1. LiAsF6 (R-3, No. 148): GW (G0W0 from PBE) calculated smallest valence-to-conduction band gap at the same k-point 10.68 eV
2. Au (Fm-3m): DFT-PBEsol average volume per atom 17.0 Å^3/atom [experiment: volume 16.88 Å³/atom (293 K, diffraction)]
3. VO2 (I41/amd): DFT-PBE average volume per atom 11.0 Å^3/atom [experiment: VO2 (P21/c): volume 9.84 Å³/atom (diffraction)]
4. Al2CoNi (P4/mmm, No. 123): DFT-PBE average volume per atom 11.9 Å^3/atom
5. Hf2Nb2Mo2C5 (Cm), +1.6% biaxial strain in the (001) plane, other dimensions held: DFT-r2SCAN ⟨d_NN⟩ 2.127 angstrom, shortest Nb–X distance (X in the first shell) 2.103 angstrom, longest Nb–X distance (X = first-shell neighbor) 2.340 angstrom
6. SnSi5Ge6 (Cm, No. 8): DFT-r2SCAN calculated smallest valence-to-conduction band gap at the same k-point 0.512 eV
7. tetragonal RuSrO3 (I4/mcm, No. 140): AM05 magnetization M 0.31 Bohr magnetons per atom [experiment: RuSrO3 (perovskite): saturation moment per atom 0.32 μB (approximate, ground state)]
8. AlSc5N6 (R3, No. 146), in the Ga5AlN6 lattice: TPSS CBM effective mass 1.67 m0
9. Sb2S3 (P-3m1, No. 164): DFT (LDA) G_VRH 19.78 GPa, polycrystalline Young's modulus (Hill) 51.42 GPa, elastic constant C11 99.84 GPa, elastic constant C12 35.07 GPa, elastic constant C13 23.42 GPa
10. GeSiO4 (Cmmm), -1% uniaxial strain along [001]: DFT-PBEsol average volume per atom 8.7 Å^3/atom
11. HAsTe3 (R-3, No. 148): DFT (LDA) average volume per atom 23.0 Å^3/atom
12. ordered In0.25Ga0.75S (P3m1, No. 156): DFT (LDA) CBM effective mass 0.16 m0
13. Co8MoTi3 (R3m, No. 160): SevenNet-l3i5 (machine-learned potential) lowest q = 0 optical phonon frequency ν_opt (minus sign if imaginary) 45.42 cm^-1
14. TiO2 (P3_221, No. 154), in the SnO2 lattice: DFT-PBEsol lowest q = 0 optical phonon frequency ν_opt (minus sign if imaginary) 96.13 cm^-1, one-third of the trace of the high-frequency dielectric tensor 3.982, long-wavelength index of refraction (isotropic average) 1.996, double refraction (n_e − n_o) 0.140 [experiment: unstrained TiO2 (anatase, I41/amd): refractive index 2.534 (single crystal, at 589 nm, mean of principal indices); unstrained TiO2 (rutile, P42/mnm): electronic permittivity 7.33 (low temperature), size of the birefringence 0.287 (at 589 nm)]
15. PbSnNa2I6 (P4/mmm, No. 123), P = 6 GPa: PET-OMAD-S (machine-learned potential) (remark: without LO-TO splitting) highest phonon wavenumber at q = 0 (without LO–TO splitting) 184 cm^-1
16. ordered In0.5Ga0.5P (P3m1, No. 156): SevenNet-l3i5+D3(BJ) (machine-learned potential) G_VRH 32.45 GPa, polycrystalline Young's modulus (Hill) 83.17 GPa, elastic constant C11 105.4 GPa, elastic constant C12 39.10 GPa, elastic constant C13 37.51 GPa, elastic constant C33 135.6 GPa
17. NiAs2 (Pa-3), on the lattice of PtAs2: DFT-r2SCAN electronic density of states near the Fermi level (within about 0.4 eV) 0.345 states/eV per atom
18. ordered Mg0.5Cd0.5GaAlO4 (Imm2, No. 44), under uniaxial strain of +2% in the [100] direction: MS2 calculated E_gap 2.96 eV
19. H2HgGeO4 (Pmc2_1, No. 26), in the H2HgSiO4 lattice: DFT-PBEsol (remark: doubtful: a control may not isolate what it is meant to, or may not be quite as described) CBM effective mass 0.27 m0
20. LaAu3SiAl (P2/m, No. 10), in the LaAu3GaAl lattice: DFT-r2SCAN electronic density of states near the Fermi level (within about 0.2 eV) 0.355 states/eV per atom
21. Ga2PSb (Cm): PET-OMat-S (machine-learned potential) formation energy from the elements 0.05 eV per atom
22. Ga2ZnS2Se2 (Cmm2, No. 35): DFT-PBEsol (remark: doubtful: it includes the strain energy of another functional's geometry) formation energy from the elements -0.67 eV per atom
23. ZrCs2F6 (P-3m1, No. 164): GLLB-SC CBM effective mass 3.09 m0
24. NiMn (P4/mmm), on the lattice of PtMn: DFT-PBEsol magnetization M 0.00 Bohr magnetons per atom
25. TlCaBr3 (Pm-3m): DFT-r2SCAN crystal density 4.486 g cm⁻³, ⟨d_NN⟩ 3.053 angstrom, lattice parameter a 5.638 angstrom, ⟨d_NN⟩ (Tl site, 12-fold coordination) 3.987 angstrom
26. Sn5Cu3O8 (P4mm), -2.25% biaxial strain in the (001) plane, other dimensions held: rev-vdW-DF2 ⟨d_NN⟩ 2.093 angstrom, shortest O–X distance (X in the first shell) 1.920 angstrom, longest O–X distance (X = first-shell neighbor) 2.238 angstrom
27. HgZnSSe (P3m1): DFT-PBEsol formation energy from the elements -0.43 eV per atom
28. EuAg5 (P6/mmm), -0.5% biaxial strain in the (0001) plane: DFT-PBE maximum local spin moment 6.607 μ_B, ΔE vs. the undeformed cell 0.346 meV per atom, half-trace of the in-plane stress tensor (compression negative) -0.502 GPa
29. ZnCd2Cl6 (P-3m1, No. 164): PET-MAD-S 1.6+D3(BJ) (machine-learned potential) elastic constant C44 7.05 GPa, VRH Poisson's ratio 0.298
30. Ag4Ga7Al (Amm2): WC formation energy from the elements 0.03 eV per atom
31. GeSb2Se2Te2 (I-4m2, No. 119): DFT (LDA) formation energy from the elements -0.06 eV per atom
32. YSc2N3 (I4/mmm): LAK formation energy from the elements -1.97 eV per atom